| crystal | symmetry | method | result | experimental value |
|---|---|---|---|---|
| tolbachite (copper(II) chloride) | C2/m | r2SCAN+rVV10 | max. atomic moment 0.57 Bohr magnetons; magnetisation μ0M 0.00 T; ferromagnetic stabilization energy relative to the lowest competing magnetic order -11 meV per magnetic atom | ordered moment 0.5 μB (for Cu, at 2 K, by neutron diffraction, on a powder) |
| ZnGa2GeN4 | I-4 | DFT-HSE06 | calculated Eg (direct) 2.87 eV; calculated Eg^SOC 2.87 eV | ZnGa2GeN4 (alloy, P63mc): band gap 3.02 eV |
| CuZn2GaS4 | P2221 | DFT-r2SCAN | r2SCAN Boltzmann-transport lattice thermal conductivity κl along the best-conducting direction at 300 K 15.00 W/m·K | - |
| ZnGa2SnN4 | Pmn21 | DFT-r2SCAN | volumetric mass density 6.37 g/cc; energy above the convex hull of competing phases 10 meV/atom; cohesive energy per atom 4.06 eV atom⁻¹ | - |